{"compound": "RbGaH4", "space_group": "F-43m", "system": "+1% biaxial strain in the (111) plane, other dimensions held", "method": "PBE0", "calculated band gap [eV]": 6.64}
{"compound": "BaGaAlS4", "space_group": "P4/nbm", "method": "HLE16", "calculated band gap [eV]": 3.50}
{"compound": "HgBe3S2Se2", "space_group": "Cmm2", "method": "evGW@r²SCAN", "calculated band gap [eV]": 3.28}
{"compound": "MgGeN2 (magnesium germanium nitride)", "space_group": "P3m1", "system": "uniaxial [0001] strain of -1%", "method": "AM05", "calculated band gap [eV]": 0.28, "experiment": "MgGeN2 (Pna21): band gap 4.28 eV (film, optical transmittance)"}